In the lab, unstrained PbS (Fm-3m) shows a volume of 25.86 Å³/atom (120 K, diffraction). Within r²SCAN, galena (PbS) (+2.4% uniaxial strain along [001]) is found to have a volume of 27 Å³ per atom.